Computed values

Compound	Symmetry	System	experiment	Method	Remark	Result
Zr2TiSnS8	C2/m, #12	+1.6% biaxial strain in the (100) plane	-	PET-MAD-S 1.6 (machine-learned potential)	-	V/N 23.4 Å^3/atom
BiNbO4	Cmmm	-	-	vdW-DF-cx	-	orientationally averaged effective hole mass (harmonic average) 0.377 m_0
Pb2ZrTiO6	Pmm2, #25	-2.25% biaxial strain in the (100) plane	-	DFT (LDA)	-	electron effective mass m* 0.29 m_0
Sc6BSnSi	P-6, #174	-	-	DFT-r2SCAN	-	D(E) averaged from about 0.2 eV below to about 0.2 eV above EF 1.314 states/eV per atom
VSSe	-	nanosheet, -1% biaxial strain in its plane	-	DFT-PBE	without LO-TO splitting	top zone-centre optical mode 412 cm-1
LaYTi2O6	P4/mmm, #123	at 9 GPa	-	r2SCAN+rVV10	-	D(E) averaged from about 0.2 eV below to about 0.2 eV above EF 0.372 states/eV per atom
Pb2CGe	P-4m2, #115	-	-	DFT-PBE	-	formation enthalpy 0.99 eV/atom
cotunnite-type CaH2	-	-	volume 12.23 Å³/atom (293 K, diffraction)	DFT-PBE	-	V/N 11.9 Å^3/atom
WMoO6	P21	-	-	DFT-PBEsol	-	min. O–1NN distance 1.737 angstrom; longest O–X distance (X = first-shell neighbor) 1.921 angstrom
CoPdGeSi	P4mm, #99	-	-	DFT-PBEsol	-	formation enthalpy -0.37 eV/atom
InSc2AlN4	I-4m2, #119	-	-	AM05	-	V/N 11.0 Å^3/atom
LiHTa2O6	R3, #146	at 10 GPa	-	DFT-PBE	-	ΔV/V -5.296 %